Calculated properties

Compound & Symmetry & System & Functional & Remark & Result & expt. \\
\hline
AlSc₅N₆ (100) & #12 & film 20.1 angstroms in thickness & LDA & doubtful: it includes the strain energy of another functional's geometry & surface energy 1.45 J/m2 & - \\
MnSnCl6 & R3 & - & rev-vdW-DF2 & - & largest spin moment on one atom 4.395 μB & - \\
ordered Ba₀.₅Sr₀.₅TiO₃ & #99 & - & PBEsol & - & lattice constant a 3.929 Å; lattice constant c 7.944 Å & - \\
zinc-blende CdO (110) & - & film 7.2 angstroms in thickness & r2SCAN & - & mean distance to the nearest neighbour 2.137 Å; distance between the film's outermost nuclei 5.445 Å; shortest distance between two atoms 2.091 Å & - \\
GaLiHf (11-20) & #187 & film 11.0 angstroms in thickness & PET-OMAD-S (machine-learned potential) & - & surface energy 1.33 J/m2 & - \\
ordered GaSe₀.₇₅S₀.₂₅ & #156 & aluminum on the gallium site (site 1 of 4), 1-in-16 replacement & PBE+D3(BJ) & doubtful & substitution energy -0.42 eV & - \\
ordered Sc₀.₅Al₀.₅N & #156 & - & PBE & - & lattice constant a 3.341 Å; lattice constant c 5.198 Å; density 3.304 g/cm³; mean distance to the nearest neighbour 1.953 Å; shortest distance between two atoms 1.894 Å & - \\
SnHfSr₂O₆ & #87 & - & HSE06 & - & computed band gap 5.55 eV & - \\
SnCu & - & (10-10) film, about 7 Å thick, with Au for the outermost Sn & RPBE & - & work function 4.59 eV & - \\
Mg2PtSi & P63/mmc & Ni substituting for Pt, 1 in 8 & MACE-MPA-0 (machine-learned potential) & - & substitution energy 1.42 eV & - \\
Ta2O5 & Pmmn & (010) surface, 19.5 Å film & PBEsol & - & surface energy 0.77 J/m2 & - \\
GaIn₂AsSb₂ (11-20) & #156 & film 6.6 angstroms in thickness & r2SCAN & - & surface energy 0.51 J/m2 & - \\
MoNb₂TiN₄ & #25 & neutral niobium monovacancy (site 2 of 2), 32-atom cell, μ_i = μ_i(pure element) & PBEsol & - & formation energy 1.99 eV & - \\
Ge₄SOSeTe & #6 & - & r2SCAN & doubtful: it includes the strain energy of another functional's geometry & formation energy -0.31 eV/atom & - \\
ordered MgSn₀.₅Si₀.₅N₂ & #82 & neutral magnesium on the tin site, 32-atom cell, μ_i = μ_i(pure element) & PBEsol & - & formation energy 2.07 eV & - \\
ordered Mg₀.₅Zn₀.₅O (010) & #12 & film 7.5 angstroms in thickness & PBEsol & - & surface energy 1.95 J/m2 & - \\
shcherbinaite (V₂O₅) & - & (010) surface plane, film 17.5 angstroms in thickness & LDA & - & ionization potential 6.92 eV & - \\
AlGa₅N₆ & #156 & phosphorus on the nitrogen site (site 2 of 6), 1-in-24 replacement & PBE & doubtful: it includes the strain energy of another functional's geometry & substitution energy 2.12 eV & - \\
t-HfO₂ (100) & - & film 12.4 angstroms in thickness & PBEsol & - & mean distance to the nearest neighbour 2.038 Å; distance between the film's outermost nuclei 10.98 Å; shortest distance between two atoms 2.003 Å & - \\
Ti₂NCl (11-20) & #187 & film 4.5 angstroms in thickness & LDA & - & ionization potential 4.30 eV & - \\
RuSrO₃ & #63 & neutral hydrogen interstitial defect, 30-atom cell, μ_i = μ_i(pure element) & MACE-MPA-0 (machine-learned potential) & - & formation energy -0.32 eV & - \\
LuB2 & - & (11-20) film, about 10 Å thick & PBEsol & - & density of states within about 0.2 eV of the Fermi level 0.412 states/eV per atom & - \\
NbZrCN & #160 & boron on the carbon site, 14.3% B-doped & PBE & - & density of states within about 0.4 eV of the Fermi level 0.317 states/eV per atom & - \\
K (111) & #229 & film 16.6 angstroms in thickness & RPBE & doubtful: it includes the strain energy of another functional's geometry & surface energy 0.12 J/m2 & K (bcc, Im-3m): mean surface energy 0.149 J/m² \\
In3PAsSb & Imm2 & (100) surface, 6.5 Å film & PBE & - & computed smallest direct gap 0.629 eV & - \\
wurtzite InN & - & - & HSE06 & - & computed smallest direct gap 0.573 eV & band gap 0.7 eV (approximate) \\
NiW & #123 & - & PET-OMat-S (machine-learned potential) & - & formation energy 0.08 eV/atom & - \\
MoZrN₂ (11-20) & #187 & film 7.3 angstroms in thickness & PBE & - & surface energy 1.29 J/m2 & - \\
HfSiO₄ (110) & #216 & film 8.7 angstroms in thickness & RPBE & - & computed smallest direct gap 0.651 eV & - \\
PbSr & #11 & - & PBE & - & volume 37.3 Å³/atom & PbSr (Cmcm): volume 35.66 Å³/atom (diffraction) \\
Nb₂TaHfC₄ & #123 & titanium on the tantalum site, 1-in-4 replacement & PBEsol & - & substitution energy -0.56 eV & - \\
γ-InSe & - & freestanding sheet, 1-layer slab & PBE0@PBE & - & electron affinity 3.81 eV & InSe (layered, R3m): electron affinity 4.45 eV (few layers) \\